{"formula": "YSc2N3", "sg": "P-3m1", "xc": "DFT-PBE", "volume [Å³ per atom]": 12.6}
{"formula": "Cd4S3Se", "sg": "C2/m", "xc": "DFT-PBE", "volume [Å³ per atom]": 21.6}
{"formula": "BaSrO2", "sg": "P4/mmm", "case": "at 6 gigapascals", "xc": "PET-OMAD-S (machine-learned potential)", "volume [Å³ per atom]": 17.8}
{"formula": "GaAl2Bi3", "sg": "Imm2", "xc": "r2SCAN+rVV10", "volume [Å³ per atom]": 31.8}
{"formula": "B2NAs", "sg": "P-6m2", "xc": "DFT (LDA)", "volume [Å³ per atom]": 12.8}
{"formula": "ZrCo6Ge3Si3", "sg": "P-6m2", "case": "+0.8% axial strain in the [1-100] direction", "xc": "DFT-PBEsol", "volume [Å³ per atom]": 12.3}
{"formula": "Li2AgAl", "sg": "F-43m", "xc": "PBEsol+D3(BJ)", "volume [Å³ per atom]": 14.2, "experiment": "volume = 16.00 Å³/atom (diffraction)"}
{"formula": "CdZn2S3", "sg": "P3m1", "case": "+2.4% biaxial strain in the (0001) plane", "xc": "DFT-PBE", "volume [Å³ per atom]": 22.8}